{"formula": "NaF3", "sg": "R-3m", "case": "(11-20) surface, 3.7 Å film", "xc": "PBEsol", "surface energy γ [J/m^2]": 0.2}
{"formula": "GeSeTe", "sg": "#156", "case": "two-dimensional crystal, 1L nanosheet", "xc": "rev-vdW-DF2", "N(E) within ~0.2 eV of E_F [states/eV per atom]": 0.684}
{"formula": "Sn4ZnPd3La2", "sg": "#21", "case": "Sb_Sn (site 1 of 3), 1 in every 12 substituted", "xc": "PBEsol", "N(E) within ~0.4 eV of E_F [states/eV per atom]": 0.452}
{"formula": "Al3InAs2P2", "sg": "#25", "xc": "LDA", "volume [Å^3/atom]": 22}
{"formula": "SnGeSi2O8", "sg": "#3", "xc": "DD-RSH-CAM", "calculated maximum gap around the Fermi energy [eV]": 6.809, "calculated highest occupied to lowest unoccupied eigenvalue gap [eV]": 6.809}
{"formula": "In4RuLa", "case": "(001) surface slab, ≈15-Å-thick layer with the outermost In substituted by Sn, indices in the ordered crystal's lattice basis", "xc": "MS-PBEl", "vacuum work function [eV]": 3.2}
{"formula": "TiTaMo3", "sg": "Fmm2", "xc": "EAM (force field)", "G_H [GPa]": 88.74, "modulus of elasticity (Hill average) [GPa]": 233.2, "ν (Hill average)": 0.314, "polycrystalline P-wave velocity [km s⁻¹]": 5.590, "transverse sound velocity v_t of the polycrystalline aggregate [km s⁻¹]": 2.910, "elastic-constant Debye temperature T_D [K]": 381.8}
{"formula": "Zr3C2O", "sg": "C2/m", "xc": "SevenNet-0 (machine-learned potential)", "formation energy per atom [eV/atom]": -1.5}
{"formula": "CeSiO4", "sg": "I41/amd", "case": "(110) surface, 4.9 Å film", "xc": "PBEsol", "electron affinity (EA) [eV]": 5.8}
{"formula": "SrScSb", "sg": "P4/nmm", "xc": "mBEEF", "N(E) within ~0.4 eV of E_F [states/eV per atom]": 0.876}
{"formula": "MgCa5", "sg": "#187", "xc": "PBEsol", "volume [Å^3/atom]": 38}
{"formula": "Ti6ZnTe2", "sg": "P-62m", "case": "(10-10) surface, 6.1 Å film", "xc": "r2SCAN", "avg. NN distance r_NN [Å]": 2.607, "film thickness (nucleus to nucleus) [Å]": 4.345, "smallest interatomic separation [Å]": 2.479}
{"formula": "Sn3Ta2S2Se8", "sg": "#156", "case": "V_Se⁰ (site 6 of 8), supercell of 45 atoms", "xc": "r²SCAN+D3(BJ)", "N(E) within ~0.4 eV of E_F [states/eV per atom]": 0.307}
{"formula": "Ni5Pt", "sg": "#123", "case": "(110) surface plane, 5.5 Å slab", "xc": "r²SCAN+rVV10", "net magnetization [μ_B/atom]": 0.8}
{"formula": "Bi2Na2K3Rb", "sg": "#156", "case": "V_K⁰ (next to 4 Bi, 3 K, 3 Na and 1 Rb), 32-site supercell, all Δμ = 0 relative to the elemental phases", "xc": "r²SCAN-L", "remark": "doubtful: it includes the strain energy of another functional's geometry", "E_form [eV]": 1.1}
{"formula": "Al16Ru7Ti6", "sg": "#225", "case": "V_Ru⁰ (site 2 of 2), supercell of 29 atoms", "xc": "HSE06", "N(E) within ~0.4 eV of E_F [states/eV per atom]": 0.454}
{"formula": "ordered Mg0.5Cd0.5S", "sg": "#156", "case": "Mn_Cd (site 2 of 3), 1 in every 9 substituted", "xc": "HSE06", "remark": "doubtful: it includes the strain energy of another functional's geometry", "substitution energy E_sub [eV]": -0.9}
{"formula": "Bi2In2Te5", "sg": "#164", "case": "Pb_In, 1 in every 8 substituted", "xc": "r²SCAN+rVV10", "remark": "doubtful: it includes the strain energy of another functional's geometry", "substitution energy E_sub [eV]": 0.0}
{"formula": "HfSnS2Te2", "sg": "P3m1", "case": "neutral Sn vacancy (next to 6 S), 36-atom cell", "xc": "r²SCAN+D3(BJ)", "N(E) within ~0.4 eV of E_F [states/eV per atom]": 0.593}
{"formula": "RhIrW2", "sg": "#139", "case": "(100) surface plane, 9.7 Å slab", "xc": "r2SCAN", "calculated bandgap [eV]": 0.0}
{"formula": "elpasolite-type FeLiK2F6", "case": "O_F, 1 in every 24 substituted", "xc": "HSE06", "calculated maximum gap around the Fermi energy [eV]": 3.928, "calculated highest occupied to lowest unoccupied eigenvalue gap [eV]": 3.928, "total magnetic moment per cell [μB]": 19, "largest single-site spin moment (m_max) [μB]": 4.258}
{"formula": "TiZrLi4O6", "sg": "#5", "xc": "vdW-DF-cx", "conduction-band effective mass [m_e]": 1.00}
{"formula": "Ti4N3", "sg": "#139", "xc": "PBEsol", "formation energy per atom [eV/atom]": -1.7}
{"formula": "VCaO3", "case": "(100) surface slab, ca. 8 Å thick, outermost oxygen exchanged for sulfur", "xc": "r2SCAN", "net magnetization [μ_B/atom]": 0.2}
{"formula": "Sr2NH (strontium nitride hydride)", "sg": "#166", "xc": "PBEsol", "calculated minimum direct energy gap [eV]": 1.781}
{"formula": "stannite CZTSe", "case": "Cr_Cu, 1 in every 8 substituted", "experiment": "undoped Cu2ZnSnSe4 (tetragonal (kesterite or stannite), I-4): band gap = 0.93 eV (300 K, spectroscopic ellipsometry)", "xc": "HSE06", "remark": "doubtful: the moment doesn't fit the electron count, so bands are partly filled on this k-mesh", "calculated maximum gap around the Fermi energy [eV]": 0.200, "calculated highest occupied to lowest unoccupied eigenvalue gap [eV]": 0.000, "total magnetic moment per cell [μB]": 4.75, "largest single-site spin moment (m_max) [μB]": 3.981}
{"formula": "cubic LiBC4N4", "sg": "P-43m", "case": "substitutional Zn impurity at the B site, 1 in 4", "xc": "DD-r²SCANH", "remark": "doubtful: the run may have ended in a false, metastable or unconverged electronic or spin state", "calculated maximum gap around the Fermi energy [eV]": 8.440, "calculated highest occupied to lowest unoccupied eigenvalue gap [eV]": 0.000}
{"formula": "PtLa8Ge5", "sg": "#82", "case": "V_Ge⁰ (site 2 of 2), 28-site supercell, all Δμ = 0 relative to the elemental phases", "xc": "HSE06", "remark": "doubtful: it includes the strain energy of another functional's geometry", "E_form [eV]": 2.5}
{"formula": "La2AuCu", "sg": "Pmn21", "xc": "r2SCAN", "N(E) within ~0.2 eV of E_F [states/eV per atom]": 0.651}
{"formula": "L21 Co2MnGe", "case": "In_Mn, 1 in every 8 substituted", "xc": "r2SCAN", "substitution energy E_sub [eV]": 2.4}
{"formula": "CdZn5Te6", "sg": "R3", "case": "neutral Te vacancy (site 1 of 4), 24-atom cell, from the pure elements", "xc": "PBEsol", "E_form [eV]": 2.7}
{"formula": "Rh2YCa", "sg": "#123", "xc": "r²SCAN+D3(BJ)-ATM", "calculated bandgap [eV]": 0.0}